First-principles data

When Hg3TeSe2 in Cmc2_1 (-3% axial strain in the [001] direction) is calculated with Stillinger-Weber (force field), the energy relative to the unstrained cell is 4.510 meV/atom and the uniaxial stress, positive in tension is -1.566 GPa.

When wurtz-kesterite Ag2ZnSiS4 is calculated with HSE06, the calculated band gap is 3.0 eV. Experiment gives it an optical gap of 3.28 eV.

When CaMnRuSi2 in I-4m2 (↑↑↓ spin order) is calculated with BEEF-vdW, the density of states within about 0.4 eV of the Fermi level is 0.629 states/eV per atom, the spin polarisation near the Fermi level is -4.02 %, the largest spin moment on one atom is 2.393 μB and the energy relative to the parallel start is 132.0 meV per Mn atom.

We ran rMS-RPBEl on Pb4Zn3S7 in R3m (remark: doubtful: it includes the strain energy of another functional's geometry) and found that its energy of formation is -0.3 eV/atom.

When AgScSe2 in P4_2/m is calculated with PBEsol, the hole mass (harmonic mean over directions) is 1.019 m_e, the elastic constant C11 is 22.50 GPa, the elastic constant C12 is 12.66 GPa, the elastic constant C13 is 2.24 GPa and the elastic constant C33 is 47.91 GPa.

When BaPb3 in R-3m (+1.5% uniaxial strain along [0001]) is calculated with r2SCAN, the mean transverse strain is -0.393 %.

We ran r2SCAN on AgMnInTe3 in Cm (120° spin-spiral state) and found that its largest spin moment on one atom is 4.360 μB and its energy relative to the parallel start is -24.62 meV per Mn atom.

When Ga3Al2P4Sb in Imm2 ((001) plane strained biaxially by +3%) is calculated with r2SCAN, the mean electron mass is 0.22 m_e.

We ran optB88-vdW on BiO2 in P4_2/mnm (relaxed from Imma) and found that its volume is 16 Å³/atom. Experimentally, BiO2 (P21/m) has a volume of 23.80 Å³/atom (298 K, diffraction).

When V2CSb in P6_3/mmc ((0001) plane strained biaxially by +4.5%) is calculated with r2SCAN, the lattice constant a is 3.320 Å, the lattice constant c is 11.94 Å, the density is 6.865 g/cm³, the mean distance to the nearest neighbour is 2.297 Å, the shortest distance from V to its first shell of neighbours is 2.121 Å and the longest distance from V to its first shell of neighbours is 2.121 Å.

We ran WC on MgZrPd2 in P6_3/mmc and found that its density of states within about 0.2 eV of the Fermi level is 0.640 states/eV per atom.

We ran OFR2 on Hf2CrPt in P4/mmm and found that its volume is 17 Å³/atom.

When Nb4P5 in I4/m is calculated with PBEsol, the energy of formation is -0.7 eV/atom.

When Zn2SeO in P-4m2 is calculated with PBEsol+U+D4 (remark: doubtful), the hole mass (harmonic mean over directions) is 0.613 m_e.

When BaSrPb in P4/nmm is calculated with WC, the calculated band gap is 0.0 eV.

We ran HSE06 on CaInAlSe4 in I-4 and found that its calculated smallest direct gap is 3.358 eV and its hole mass (harmonic mean over directions) is 1.340 m_e.

When Ir3Co4Rh in P4mm (pressure: 3 GPa) is calculated with PBEsol, the density of states within about 0.2 eV of the Fermi level is 1.256 states/eV per atom, the spin polarisation near the Fermi level is -13.40 % and the largest spin moment on one atom is 1.647 μB.

We ran HSE06+BSE on CsO2Cl in Cmcm ((100) plane strained biaxially by -3%) and found that its binding energy of the lowest direct exciton is 3.193 eV.

We ran PET-OMat-S (machine-learned potential) on Ca6AlGaO2 in Fm-3m and found that its longitudinal speed of sound in a polycrystal is 5.940 km/s, its transverse speed of sound in a polycrystal is 3.534 km/s and its elastic Debye temperature is 412.6 K.

We ran BEEF-vdW on La4N2O3 in C2/m (remark: doubtful: it includes the strain energy of another functional's geometry) and found that its energy of formation is -2.5 eV/atom.

When Al5Ga3P4As4 in P1 (-4.5% uniaxial strain along [100]) is calculated with mBEEF, the density of states within about 0.4 eV of the Fermi level is 0.202 states/eV per atom.

We ran WC on Nb2MoO8 in Cmm2 (-3.6% uniaxial deformation along [010], cell otherwise fixed) and found that its energy relative to the unstrained cell is 21.59 meV/atom and its uniaxial stress, positive in tension is -13.73 GPa.

When ordered Ba0.75Ca0.25S in I4/mmm is calculated with HSE06, the density is 3.930 g/cm³ and the mean distance to the nearest neighbour is 3.036 Å.

We ran LDA on CrV2WN4 in P-6m2 and found that its density of states within about 0.2 eV of the Fermi level is 0.521 states/eV per atom.

We ran TM on LaIBr in P2_1/m (remark: doubtful: it includes the strain energy of another functional's geometry) and found that its energy of formation is -1.8 eV/atom.

We ran SevenNet-l3i5 (machine-learned potential) on Ti2FeAuCo2Al2 in P-4m2 ((001) plane strained biaxially by +0.75%) (remark: doubtful: it relaxed to a cell whose proportions differ from the given one's by over 8%) and found that its energy relative to the unstrained cell is 0.619 meV/atom and its mean in-plane stress, positive in tension is 1.030 GPa.

When Ti3Si4Ge2 in C2 is calculated with PET-OMAD-S (machine-learned potential) (remark: without LO-TO splitting), the top optical phonon is 368 cm-1.

When NTe in Cmcm (input structure: Cmcm, No. 63) is calculated with SCAN+rVV10, the volume is 19 Å³/atom.

We ran r2SCAN on Ge2SnC2 in C2/m (remark: doubtful: the k-mesh, or the interpolation on it, may be too coarse) and found that its density of states within about 0.2 eV of the Fermi level is 0.226 states/eV per atom.

We ran rVV10 on C9H7N3OSe in P-1 and found that its bulk modulus is 15 GPa.

When ordered GaTe0.5Se0.5 in P6_3mc (+1.6% biaxial strain in (0001), no Poisson relaxation) is calculated with r2SCAN+D3(BJ), the mean distance to the nearest neighbour is 2.508 Å, the shortest distance from Te to its first shell of neighbours is 2.637 Å and the longest distance from Te to its first shell of neighbours is 2.637 Å.

When Si3H10Cl2N2O4 in P-1 is calculated with optB86b-vdW, the calculated smallest direct gap is 4.645 eV.